First-principles data

According to DFT-HSE06, Zn3PdGa2Al3 (space group No. 189) (remark: doubtful: the cell is unstable against strain in DFT) has a c11 of 137.6 GPa, a c12 of 71.52 GPa, a c13 of 69.31 GPa, a c33 of 75.92 GPa and a c44 of -23.75 GPa.
At the LAK level, Nb2MoAl (space group No. 131) (remark: doubtful: it includes the strain energy of another functional's geometry) shows an energy per atom referenced to the Fm-3m atomic arrangement of -17.81 meV/atom.
At the DFT-PBEsol level, a sheet of MgCl2 (+0.5% biaxial strain in its plane) shows a calculated E_gap of 6.02 eV.
According to PET-MAD-S 1.6 (machine-learned potential), Mo16AgAu (space group C2/m) (-1.6% uniaxial strain along [100]) has a total energy per atom referenced to zero strain of 2.722 meV/atom and a uniaxial stress (tension positive) of -3.340 GPa.
According to DFT-PBEsol, V6O (space group No. 162) has a density of states within about 0.2 eV of the Fermi energy of 1.404 states/eV per atom.
According to vdW-DF2, Ag15P4S16Cl3 (space group No. 220) (under biaxial strain of +1.5% in the (110) plane) has a calculated direct gap Eg,dir of 1.531 eV.
At the DFT-PBEsol level, SrNb2Se6 (space group No. 162) shows a V/N of 27.1 A^3/atom.
According to DFT-r2SCAN, Nb3Au (space group No. 223) (under biaxial strain of -2.4% in the (001) plane) has a V/N of 17.2 A^3/atom. Measurements on unstrained Nb3Au (Pm-3n) find a volume of 17.56 Å³/atom (diffraction).
At the SevenNet-0 (machine-learned potential) level, AuAlSiSe4 (space group I-4) shows an enthalpy of formation of -0.48 eV atom⁻¹.
At the DFT-HSE06 level, ordered Zn0.5Cd0.5Sb4 (space group No. 2) (remark: doubtful: it includes the strain energy of another functional's geometry) shows an enthalpy of formation of 0.05 eV atom⁻¹.
At the PET-OMAD-S (machine-learned potential) level, theta-Al2Cu shows an enthalpy of formation of -0.17 eV atom⁻¹. In experiments on Al2Cu (I4/mcm), the formation enthalpy is -9.75 kcal/mol (298 K).
At the PET-OMat-S (machine-learned potential) level, CdAu5P (space group No. 123) shows a B0 of 106 GPa.
According to DFT-PBEsol, GeSiCSn (space group No. 24) (+2% [010] uniaxial strain) has an average electron effective mass of 0.34 m₀.
At the SevenNet-l3i5 (machine-learned potential) level, Ru2CuAl3 (space group No. 123) shows a lowest Γ-point phonon frequency excluding acoustic modes (imaginary reported as negative) of 89.86 cm-1.
At the DFT-PBEsol level, HfPd6Ge6 (space group No. 191) (remark: without LO-TO splitting) shows an ω_max(Γ) of 296 cm-1.
According to OFR2, Cr2TiW2N5 (space group No. 156) (under biaxial strain of +2% in the (0001) plane) has a density of states within about 0.2 eV of the Fermi energy of 0.510 states/eV per atom, a near-EF spin polarization of 62.75 % and a maximum site-projected spin moment of 1.575 μ_B.
According to DFT-r2SCAN, La3RuSn (space group No. 221) (at 2 GPa) has a V/N of 31.0 A^3/atom.
At the PBEsol+DMFT level, Mn3FePd2 (space group No. 123) shows a largest long-lived d-shell local moment in the paramagnetic state of 3.887 μ_B and a highest instantaneous on-site magnetic moment of the d electrons of 3.980 μ_B.
At the SevenNet-l3i5 (machine-learned potential) level, La3Cu4Si4 (space group No. 217) shows a B0 of 78 GPa.
According to DFT-PBEsol, Ni2Al3 (space group No. 194) (at 6 GPa) has a V/N of 13.9 A^3/atom.
At the DFT-PBEsol level, Rb2KAu3Sb2 (space group No. 166) (keeping the Rb2KAg3Sb2 lattice) shows an average electron effective mass of 0.23 m₀.
According to DFT-PBEsol, NdAlSi2 (space group No. 164) ((0001) plane strained biaxially by +2.4%, remaining dimensions unchanged) has a magnetic moment of 0.85 Bohr magnetons per atom.
According to DFT-PBE, ScCr8CoSi2 (space group No. 141) has a magnetic moment of 0.00 Bohr magnetons per atom.
At the DFT-HSE06 level, Pd2B (space group No. 194) shows a calculated E_gap of 0.00 eV.